| Formula | Symmetry | Theory | Remark | Result | experiment |
|---|---|---|---|---|---|
| Zn6S2SeTe3 | P3m1, no. 156 | r2SCAN+D3(BJ) | - | mean atomic volume 24.1 Å³/atom | - |
| Nb2Sn2O7 | C2/m, no. 12 | LAK | - | calculated energy gap 1.89 eV | Nb2Sn2O7 (Fd-3m): band gap = 2.3 eV (powder, diffuse reflectance absorption edge) |
| ordered Ba0.25Ca0.75O | Cmmm, no. 65 | r2SCAN | - | highest zone-center phonon frequency of the computed cell 496.9 cm-1 | - |
| AlGa5P6 | P3m1, no. 156 | r2SCAN+D4 | - | mean atomic volume 20.1 Å³/atom | - |
| ordered LaZn0.5Cd1.5 | P-6m2, no. 187 | LDA+SOC | doubtful: it includes the strain energy of another functional's geometry | ΔH_mix relative to LaCd2 (P6/mmm) and LaZn2 (P6/mmm) 21.41 meV/atom | - |
| Sn2ZrCaO7 | C2, no. 5 | rigid-ion Morse (force field) | - | lowest Γ-point phonon frequency excluding acoustic modes (imaginary reported as negative) 38.00 cm-1 | - |
| ordered Hg0.25Zn0.75S | Cm, no. 8 | LDA | - | mean atomic volume 20.3 Å³/atom | - |
| CdZn5S4Se2 | P3m1 | LDA | - | calculated energy gap 0.60 eV | - |